How well do first-principles methods describe rock-salt CdS?

Lattice constant a. Calculations give 5.437 Å with r2SCAN+rVV10, 5.405 Å with PBEsol, 5.453 Å with HSE06, 5.333 Å with LDA, 5.501 Å with PBE, 5.414 Å with PBE+D3(BJ), 5.464 Å with rev-vdW-DF2 and 5.46 Å with r2SCAN. Experiment gives 5.464 Å (powder).